DFT-PBEsol run on Ag2MgS4Sn (P-42m) finished: cell volume per atom = 23 Å^3/atom
PET-OMat-S (machine-learned potential) run on InN5Sc4 (I4/m), ε_biax = -0.75% in the (001) plane finished: cell volume per atom = 12 Å^3/atom
r2SCAN-L run on Au3CrPd4 (I4/mmm), NM calculation finished: cell volume per atom = 16 Å^3/atom
rVV10 run on S6Se2VW3 (P3m1), under 1 GPa finished: cell volume per atom = 19 Å^3/atom
DFT-PBEsol run on Bi2FeO6Ru (R-3m) finished: cell volume per atom = 13 Å^3/atom
EAM (force field) run on PdNi5 (C2/m) finished: cell volume per atom = 12 Å^3/atom
DFT-PBEsol run on AlNi (C2/m), ε_biax = -3% in the (001) plane finished: cell volume per atom = 12 Å^3/atom [expt.: unstrained AlNi (Pm-3m): volume = 11.96 Å³/atom (diffraction)]
DFT (LDA) run on BaCuFSe (P4/nmm) finished: cell volume per atom = 19 Å^3/atom
DFT (LDA) run on IrKSe2 (R-3m) finished: cell volume per atom = 22 Å^3/atom
DFT-PBEsol run on AlO4Pt (I4_1md) finished: cell volume per atom = 10 Å^3/atom
DFT-r2SCAN run on AsCu3Se4 (Pmm2) finished: cell volume per atom = 22 Å^3/atom
DFT-PBEsol run on AuInNiPd3 (P-6m2) finished: cell volume per atom = 15 Å^3/atom
DFT-PBEsol run on MnO6WZn2 (P2_1/c) finished: cell volume per atom = 11 Å^3/atom
DFT-PBEsol run on AsBaCuF (P4/nmm) finished: cell volume per atom = 20 Å^3/atom
vdW-DF3-opt2 run on Sn3CdO4 (Amm2) finished: cell volume per atom = 17 Å^3/atom
DFT-r2SCAN run on AuBiTe (C2/c), ε_biax = +2.4% in the (001) plane finished: cell volume per atom = 31 Å^3/atom
DFT-PBEsol run on Cu2SiSrTe4 (I222) (remark: doubtful: it relaxed to a cell whose proportions differ from the given one's by over 8%) finished: cell volume per atom = 28 Å^3/atom
MACE-MPA-0 (machine-learned potential) run on anatase-type zirconium(IV) oxide finished: cell volume per atom = 15 Å^3/atom [expt.: ZrO2 (P21/c): volume = 11.72 Å³/atom (diffraction)]
BEEF-vdW run on Ag4Sn (R-3m) finished: cell volume per atom = 20 Å^3/atom
DFT-PBEsol run on S5SbW (C2/c) finished: cell volume per atom = 22 Å^3/atom
DFT (LDA) run on HgMgS2 (R3m) finished: cell volume per atom = 23 Å^3/atom
TM run on MgCu2SnTe4 (I-42m) finished: cell volume per atom = 29 Å^3/atom
rev-vdW-DF2 run on diniobium pentoxide (P-1), under 12 GPa finished: cell volume per atom = 11 Å^3/atom [expt.: Nb2O5 (C2/c) at ambient pressure: volume = 11.91 Å³/atom (diffraction)]
DFT-r2SCAN run on GeMoSi3W (P4mm) finished: cell volume per atom = 14 Å^3/atom